Formula; Space group; Case; experimental value; Method; Remark; Highest zone-center phonon [cm-1]
SiO2; Pna21, No. 33; +1.6% [001] uniaxial strain; unstrained SiO2 (P42/mnm): highest zone-centre phonon 966.2 cm⁻¹ (Raman); non-SCC DFTB (tight binding); without LO-TO splitting; 1182
NaCdSb; Pnma, No. 62; -; -; MACE-MPA-0 (machine-learned potential); without LO-TO splitting; 137
SrTiB4C4; P4/m, No. 83; -; -; PET-OMAD-S (machine-learned potential); without LO-TO splitting; 1376
Ba2YNbO6; Fm-3m; -; highest zone-centre phonon 806 cm⁻¹ (powder, Raman); PBEsol; without LO-TO splitting; 799
ordered Ta0.5Nb0.5N; P-6, No. 174; -; -; PET-OMat-S (machine-learned potential); without LO-TO splitting; 659
Mg2HgSeTe2; I-4m2, No. 119; (001) plane strained biaxially by +3.6%, remaining dimensions unchanged; -; PBEsol; without LO-TO splitting; 247
Sc3AlN4; Cmmm; -; -; CHGNet 0.3.0 (machine-learned potential); without LO-TO splitting; 618
chalcopyrite CuGaSe2; I-42d, No. 122; -1% [110] uniaxial strain; unstrained CuGaSe2 (chalcopyrite, I-42d): highest zone-centre phonon 273 cm⁻¹ (single crystal, E mode, Raman); MACE-MPA-0 (machine-learned potential); without LO-TO splitting; 225
rock salt ZnTe; -; -; ZnTe (zinc blende, F-43m): highest zone-centre phonon 177 cm⁻¹ (single crystal, 300 K, off-resonance Raman); PBEsol; without LO-TO splitting; 88
ordered Si0.5Ge0.5; R-3m, No. 166; (11-20) plane strained biaxially by -1.5%, remaining dimensions unchanged; Si0.5Ge0.5 (diamond-type random alloy, Fd-3m): highest zone-centre phonon 490 cm⁻¹ (film, 300 K, Raman scattering); GFN1-xTB (tight binding); without LO-TO splitting; 418
FeAlO3; R32; -; -; PET-OMat-S (machine-learned potential); without LO-TO splitting; 666
ordered Ge0.25Si0.75O2; Cmmm, No. 65; ε_biax = +3% in the (010) plane; -; rigid-ion Morse (force field); without LO-TO splitting; 986
Pb3Hg3Zn2Se8; Cmm2, No. 35; -; -; PET-OMat-S (machine-learned potential); without LO-TO splitting; 177
anatase-type ZrO2; I41/amd; +1.5% biaxial strain in the (001) plane; unstrained ZrO2 (monoclinic, P21/c): highest zone-centre phonon 753 cm⁻¹ (powder, Raman spectroscopy); PBEsol; without LO-TO splitting; 582
IrCo2CuAl2; P-4m2, No. 115; -; -; MACE-MPA-0 (machine-learned potential); "not the ground state; without LO-TO splitting"; 376
B1 CsI; -; ε_biax = +1.5% in the (001) plane; unstrained CsI (Pm-3m): highest zone-centre phonon 63.71 cm⁻¹ (measured phonon dispersion); MACE-MPA-0 (machine-learned potential); without LO-TO splitting; 69